## ZnP2O4H4 (Pmma), S substituting for O (2-fold site), 1 in 16
rVV10 results
remark: doubtful: the cell isn't fully relaxed
calculated widest DOS gap near the Fermi level EF: 3.176 eV
calculated highest occupied to lowest unoccupied eigenvalue gap: 3.176 eV

## ordered Cs₀.₅Na₀.₅C (Pbcm), N-on-C substitution (NC) (5-fold site), 1 out of 16
HSE06 results
calculated widest DOS gap near the Fermi level EF: 3.770 eV
calculated highest occupied to lowest unoccupied eigenvalue gap: 0.171 eV
M_tot per cell: 1 μB
maximum spin magnetic moment on a single atom: 0.077 μB

## Sc4C3 (I-43d)
WC results
calculated widest DOS gap near the Fermi level EF: 0.281 eV
calculated highest occupied to lowest unoccupied eigenvalue gap: 0.281 eV

## InGaAlP3 (P1), neutral P interstitial, 24-atom cell
HSE12s results
calculated widest DOS gap near the Fermi level EF: 0.798 eV
calculated highest occupied to lowest unoccupied eigenvalue gap: 0.000 eV

## Li2CdGeS4 (Pmn21), neutral Cd vacancy, 32-atom cell
HSE06 results
calculated widest DOS gap near the Fermi level EF: 1.925 eV
calculated highest occupied to lowest unoccupied eigenvalue gap: 1.182 eV
M_tot per cell: 2 μB
maximum spin magnetic moment on a single atom: 0.509 μB
measured: undoped Li2CdGeS4 (Pmn21): band gap 3.05 eV (powder, diffuse reflectance)

## FrPbF₃ (R3c), Sn-on-Pb substitution (SnPb), 1 out of 6
optPBE-vdW results
calculated widest DOS gap near the Fermi level EF: 2.929 eV
calculated highest occupied to lowest unoccupied eigenvalue gap: 2.929 eV

## HfI4 (P-1), neutral H interstitial, 30-atom cell
MS0 results
calculated widest DOS gap near the Fermi level EF: 1.968 eV
calculated highest occupied to lowest unoccupied eigenvalue gap: 0.036 eV

## Ga6AlAs4Sb3 (P1), neutral Ga-on-As antisite (site 3 of 4), 28-atom cell
HSE06 results
calculated widest DOS gap near the Fermi level EF: 0.736 eV
calculated highest occupied to lowest unoccupied eigenvalue gap: 0.000 eV

## Cs₂AgIrCl₆ (Fm-3m), neutral interstitial Cu atom (Cuᵢ), periodic cell with 30 atoms
PBEsol results
calculated widest DOS gap near the Fermi level EF: 0.353 eV
calculated highest occupied to lowest unoccupied eigenvalue gap: 0.000 eV

## AuBiOSe (P2₁), Te-on-Se substitution (TeSe) (site 1 of 2), 1 out of 8
r2SCAN results
calculated widest DOS gap near the Fermi level EF: 0.897 eV
calculated highest occupied to lowest unoccupied eigenvalue gap: 0.897 eV

## Cd₃S₂Se (Immm), neutral Se-on-S antisite (SeS), periodic cell with 30 atoms
HISS results
calculated widest DOS gap near the Fermi level EF: 1.051 eV
calculated highest occupied to lowest unoccupied eigenvalue gap: 1.051 eV

## Cs₃Li₃Fe₃AsS₅ (P-1), dopants close together
HSE06 results
calculated widest DOS gap near the Fermi level EF: 0.655 eV
calculated highest occupied to lowest unoccupied eigenvalue gap: 0.655 eV
M_tot per cell: 24 μB
maximum spin magnetic moment on a single atom: 3.552 μB